First-principles data

[DFT (PBEsol)] RbAcSeTe (R3m): lowest optical phonon frequency at Γ (imaginary shown as negative) = 59.82 cm-1, ⟨ε∞⟩ = 5.510, mean long-wavelength refractive index = 2.347, extraordinary minus ordinary refractive index = -0.318
[GFN1-xTB (tight binding)] trigonal Si3GeSn2 (P3m1, #156), -2.25% biaxial strain in the (0001) plane: atomic volume = 25 A^3/atom
[r2SCAN+D3(BJ)+SOC] triclinic H2InI5 (P1, #1): atomic volume = 36 A^3/atom
[r2SCAN meta-GGA] marcasite FeS2 (Pnnm), +1.5% biaxial strain in the (001) plane: atomic volume = 14 A^3/atom; vs observed: unstrained FeS2 (Pnnm): volume 13.61 Å³/atom (diffraction)
[optB88-vdW+U] rhombohedral Pb3Zn2Se5 (R3m, #160), on the lattice of Pb3Zn2S5: calculated E_gap = 0.5 eV
[HSE06 hybrid DFT] tetragonal CaPbF4 (P4/mmm, #123): atomic volume = 16 A^3/atom
[PBEsol+DMFT] tetragonal ZrHfRu (I4mm, #107): max. long-lived d moment (PM state) = 0.112 μ_B, largest equal-time local magnetic moment of any d shell = 1.467 μ_B, m*/m_band = 1.049
[DFT (PBEsol)] tetragonal LaIrAs (I41md, #109), -2% biaxial strain in the (100) plane: lowest optical phonon frequency at Γ (imaginary shown as negative) = 52.45 cm-1